Q: What does GLLB-SC give for ordered Al₀.₅Ga₀.₅As(010) in Cm (11.9 Å film)?
A: The calculated lowest direct band-gap energy E_dir is 2.571 eV.

Q: What does HSE06 give for scandium sesquioxide(11-20) in R3m (10.2 Å film)?
A: The calculated lowest direct band-gap energy E_dir is 4.865 eV.
Experiment gives bulk Sc2O3 (Ia-3) a band gap of 6.0 eV (approximate).

Task: estimate the r2SCAN result for the (11-20) surface of SrCd2Sb2 in P-3m1 (9.4 Å film).
Answer: calculated lowest direct band-gap energy E_dir 0.991 eV

Q: What does HSE06@PBE give for NaInSe₂(11-20) in R-3m (6.0 Å film)?
A: The calculated lowest direct band-gap energy E_dir is 1.823 eV.

Q: What does HSE06@PBE give for ordered In₀.₄Ga₀.₄Al₀.₂As(010) in Cm (6.1 Å film)?
A: The calculated lowest direct band-gap energy E_dir is 1.278 eV.

Q: What does LAK give for B₃BiAsSb in P3m1?
A: The calculated lowest direct band-gap energy E_dir is 0.937 eV.

Task: estimate the LDA result for a two-dimensional (2D) nanosheet of zinc(II) chloride in R-3m (2 layers).
Answer: calculated lowest direct band-gap energy E_dir 4.118 eV

Task: estimate the HSE06+D3(BJ) result for Lu₄S₅O(100) in C2 (9.8 Å film).
Answer: calculated lowest direct band-gap energy E_dir 3.829 eV

Q: What does LDA give for the (110) surface of 3C-SiC in F-43m (7.8 Å film, hydrogen-capped)?
A: The calculated lowest direct band-gap energy E_dir is 2.123 eV.
Measurements on bulk SiC (3C, F-43m) find a smallest direct gap of 5.8 eV (X5v-X1c critical point transition, assigned with band calculation, reflectivity).

Q: What does PBEsol give for ordered Ga₀.₇₅Al₀.₂₅P₀.₇₅As₀.₂₅ in R3m?
A: The calculated lowest direct band-gap energy E_dir is 1.299 eV.

Task: estimate the HSE06 result for ordered SnS₀.₅Se₀.₅(100) in Pmn2₁ (8.2 Å film).
Answer: calculated lowest direct band-gap energy E_dir 1.594 eV

Q: What does PBE give for PbCdSeTe in R3m?
A: The calculated lowest direct band-gap energy E_dir is 0.832 eV.

Task: estimate the PBEsol result for the (110) surface of chalcopyrite MgSiP2 in I-42d (16.2 Å film).
Answer: calculated lowest direct band-gap energy E_dir 1.133 eV
In the lab, bulk MgSiP2 (chalcopyrite, I-42d) shows a band gap of 2.34 eV (UV-vis-NIR transmittance).

Task: estimate the WC result for a (11-20) slab of caesium hexafluorobismuthate (about 8 Å thick, with Cl for the outermost F).
Answer: calculated lowest direct band-gap energy E_dir 1.755 eV

Q: What does revPBE+D3(BJ) give for a two-dimensional (2D) nanosheet of SnSSe in C2/m (2 layers)?
A: The calculated lowest direct band-gap energy E_dir is 0.927 eV.

Task: estimate the HSE06@PBE result for zinc-blende Si₀.₅Ge₀.₅(110) (13.8 Å film, hydrogen-capped).
Answer: calculated lowest direct band-gap energy E_dir 1.497 eV